TPSS predicts that the (010) face of monoclinic IrSb₂ (iridium antimonide) [P2₁/c] (d_slab = 13.1 Å) has a calculated band gap of 0.0 eV. When bulk IrSb2 (P21/c) is measured, the band gap is 0.98 eV (polycrystal, from high-temperature transport measurements).
r²SCAN predicts that monoclinic Rb₆Li₂Ag₄BiSb₃ [Cm] (remark: doubtful: the cell and its end members may not have kept one structure) has an energy of mixing from Rb3LiAg2Bi2 and Rb3LiAg2Sb2 in the Pm structure of -0.244 meV/atom.
GGA-PBEsol predicts that substitutional Ag on the Fe site (AgFe) in monoclinic MnFe₂Co₃Ni₆ intermetallic [P2/m] (sublattice concentration 1/4) has a density of states within about 0.4 eV of the Fermi level of 1.174 states/eV per atom, a spin polarisation near the Fermi level of -19.49 %, a net spin moment of the cell of 28.63 μB and a largest spin moment on one atom of 2.737 μB.
HSEsol predicts that the (112̄0) face of hexagonal SrGa₅ intermetallic [P6/mmm] (d_slab = 6.8 Å) has a density of states within about 0.2 eV of the Fermi level of 0.235 states/eV per atom.
LDA gives cubic Ni [Fm3̄m] a volume of 10 Å³ per atom. In the lab, Ni (Fm-3m) shows a volume of 10.94 Å³/atom (diffraction).
PBE0 predicts that substitutional N on the O site (NO) (site 4 of 4) in triclinic RbSO₄F [P1̄] (sublattice concentration 1/16) (remark: doubtful) has a calculated widest gap near the Fermi level of 4.796 eV.
r²SCAN gives trigonal TiNb₇Al₄C₄ (titanium niobium aluminum carbide) [P3m1] a density of states within about 0.4 eV of the Fermi level of 0.355 states/eV per atom.
GGA-PBEsol predicts that a neutral vacant In site (VIn) (next to 5 Pd and 3 Pt) in rhombohedral PtPd₃In₄ intermetallic [R3̄m] (calculated in a cell of 32 atoms) has a density of states within about 0.4 eV of the Fermi level of 0.367 states/eV per atom.